Calculated properties

crystal; symmetry; case; theory; remark; result; experiment
InGaSe2; R3m; -; DFT (r2SCAN); -; "density of states within about 0.2 eV of the Fermi level 0.124 states/eV per atom; shear modulus (Hill average) 15.60 GPa; Young's modulus (Hill average) 39.64 GPa; elastic constant C11 75.62 GPa; elastic constant C12 38.53 GPa; elastic constant C13 16.90 GPa"; -
HgZn3Te4; R3m; -; MACE-MPA-0+D3(BJ) (machine-learned potential); -; formation energy -0.3 eV/atom; -
LaAgOSe; P4/nmm; -2% uniaxial strain along [001]; DFT (r2SCAN); -; static dielectric constant 21; -
germanium; -; -; hybrid DFT (HSE06); -; computed smallest direct gap 0.773 eV; -
CsRbCd2As2; P-3m1; -; DFT-PBEsol; -; lowest optical phonon at the zone centre (negative if imaginary) 37.64 cm⁻¹; -
CdPbGe2P4; I-4; -; DFT (r2SCAN); -; formation energy 0.0 eV/atom; -
In6AlP5As2; R3m; -; hybrid DFT (HSE06); -; electron effective mass 0.08 m_e; -
CaAg2Se2; P-3m1; -; DFT (r2SCAN); doubtful; static dielectric constant 15; -
W6RuCo; Pm-3; -; optPBE-vdW; -; volume 15 Å³/atom; -
Cd2SrWO6; C2/m; -; Hartree-Fock; -; "shear modulus (Hill average) 48.76 GPa; Young's modulus (Hill average) 128.4 GPa; Poisson's ratio (Hill average) 0.317; longitudinal speed of sound in a polycrystal 5.121 km/s; transverse speed of sound in a polycrystal 2.650 km/s"; -
Hf3TiC4; Cmmm; -; MACE-MPA-0 (machine-learned potential); -; volume 12 Å³/atom; -
Sc2CuRu; P4/mmm; -; DFT-PBEsol; -; "longitudinal speed of sound in a polycrystal 5.576 km/s; transverse speed of sound in a polycrystal 2.939 km/s; elastic Debye temperature 386.9 K"; -
LaGeAl3; I4mm; -; PBEsol+D3(BJ); -; volume 20 Å³/atom; -
Cs4IrO4; C2/m; -; optB86b-vdW; -; magnetic moment 0.3 μB/atom; -
CoPd3; P4/mmm; -2% biaxial strain in the (001) plane; DFT (LDA); -; computed band gap 0.0 eV; -
wurtzite cadmium(II) sulfide; -; -2.25% uniaxial strain along [1-100]; DFT (r2SCAN); -; volume 25 Å³/atom; unstrained CdS (P63mc): volume = 25.12 Å³/atom (diffraction)
Ba3P2O8; R-3m; -; DFT-PBEsol; without LO-TO splitting; highest zone-center phonon 1021 cm-1; highest zone-centre phonon = 1043 cm⁻¹ (powder, Raman)
hexagonal gallium(III) phosphide; -; +0.8% uniaxial strain along [11-20]; DFT (LDA); -; "energy relative to the unstrained cell 0.535 meV/atom; uniaxial stress, positive in tension 1.114 GPa"; -
CaSnSe2; R-3m; -; GLLB-SC; -; hole mass (harmonic mean over directions) 0.333 m_e; -
Ti2TaCu6; P6/mmm; -; PET-MAD-S 1.6 (machine-learned potential); -; lowest optical phonon at the zone centre (negative if imaginary) 41.32 cm⁻¹; -
LiTlZrF6; P312; +3% biaxial strain in the (0001) plane, other dimensions held; MACE-MPA-0 (machine-learned potential); -; "energy relative to the unstrained cell 5.753 meV/atom; mean in-plane stress, positive in tension 1.560 GPa"; -
LiBiS2; R-3m; +1.5% biaxial strain in the (0001) plane; DFT (r2SCAN); -; computed band gap 1.7 eV; -
Mg3CuS3Se; Cm; on the lattice of Mg3CdS3Se; hybrid DFT (HSE06); -; density of states within about 0.2 eV of the Fermi level 0.461 states/eV per atom; -
HfZr3F8; R3m; -; SevenNet-0+D3(BJ) (machine-learned potential); -; formation energy -2.7 eV/atom; -